1. rhombohedral BiBr₆InK₂ [R3, rhombohedral]: TM hole effective mass (harmonic mean over directions) 0.339 m0
2. cubic Mg₂S₄Sn [Fd-3m, cubic]: LAK effective mass of electrons 0.19 m0
3. monoclinic ordered Al₁.₅Ga₀.₅Se₃ [Cm, monoclinic], biaxial ε∥ = -1.5%, (001) plane: HSE06 volume 27.4 Å^3/atom
4. C4H8N10O8 [P-1]: DD-r2SCANH computed band gap 5.33 eV
5. tetragonal Co₄Cu₃ [I4/mmm, tetragonal], uniaxially strained by -2% along [100]: MACE-MPA-0 (machine-learned potential) E_strain 3.011 meV/atom, uniaxial normal stress (compression negative) -4.376 GPa
6. hexagonal BaPb₂Rh₃ [P6/mmm, hexagonal]: PET-OMAD-S (machine-learned potential) E_f -0.19 eV/atom
7. monoclinic BiCoNb₃ [P2₁/m, monoclinic]: PET-OMat-S (machine-learned potential) G_VRH 49.55 GPa, polycrystalline Young's modulus (Hill) 131.3 GPa, Hill-averaged Poisson ratio 0.326, aggregate compressional wave velocity VP 4.468 km/s, polycrystalline transverse sound velocity 2.273 km/s, Debye temperature from elastic constants 284.6 K
8. tetragonal Al₂V [I4/mmm, tetragonal]: LDA (remark: not the ground state; doubtful) volume 14.1 Å^3/atom
9. tetragonal Ga₂NZn₄ [I4₁/amd, tetragonal]: r²SCAN E_f 0.20 eV/atom
10. Ti3NbFe [C2/m], at 2 GPa: r²SCAN a-axis length 15.66 angstrom, unit cell dimension b 2.984 angstrom, lattice parameter c 6.722 angstrom, ρ 6.338 g/cm³, mean nearest-neighbour distance 2.587 angstrom, shortest Fe–X distance (X in the first shell) 2.513 angstrom
11. monoclinic Fe₃H₈O₁₂P₂ [P2₁/c, monoclinic]: HSE06 volume 9.1 Å^3/atom; vs expt.: volume = 8.92 Å³/atom (4 K, diffraction)
12. cubic barium zirconate: GGA-PBEsol effective mass of electrons 0.48 m0